DFT results

According to PBEsol, tetragonal CoPt₃Ni₄ intermetallic [P4/mmm] has a net magnetic moment μ of 0.69 μB/atom. At the r2SCAN+SOC level, tetragonal UNiBi₂ intermetallic [P4/nmm] (remark: not the ground state) shows a net magnetic moment μ of 0.52 μB/atom. According to HSE06, FeAlSn [I4mm] has a net magnetic moment μ of 0.41 μB/atom. At the rev-vdW-DF2 level, NbMo2Se4Te2 [P-6m2] (-0.8% uniaxial strain along [11-20]) shows a net magnetic moment μ of 0.06 μB/atom. At the r2SCAN level, monoclinic Ag₂AsMn₂S₆ [C2/m] (spins alternating (001) planes) shows a net magnetic moment μ of 0.00 μB/atom. At the SCAN level, ReFe2Al [F-43m] (remark: doubtful) shows a net magnetic moment μ of 0.96 μB/atom. According to vdW-DF2, orthorhombic manganese palladium silicide (Mn₂Pd₅Si) [Pbam] (remark: not the ground state) has a net magnetic moment μ of 1.17 μB/atom. In the lab, SbSeU (P4/nmm) shows a saturation moment per atom of 0.56 μB (5 K, spontaneous moment from easy-axis magnetisation). At the TASK level, tetragonal SbSeU [P4/nmm] shows a net magnetic moment μ of 0.94 μB/atom. According to MS0, rhombohedral TiCo₂Al₂ intermetallic [R3m] (-1% uniaxial strain along [0001]) has a net magnetic moment μ of 0.62 μB/atom. At the PBEsol level, tetragonal Ba₂CuFeO₃S [P4/nmm] (-3.6% biaxial strain in the (100) plane) shows a net magnetic moment μ of 0.55 μB/atom. According to rSCAN, tetragonal strontium iron aluminum selenide (SrFeAlSe₄) [P4/nbm] has a net magnetic moment μ of 0.71 μB/atom. At the PBEsol+SOC level, tetragonal calcium iron silver silicide (CaFeAgSi₂) [I4̄m2] (remark: not the ground state) shows a net magnetic moment μ of 0.39 μB/atom.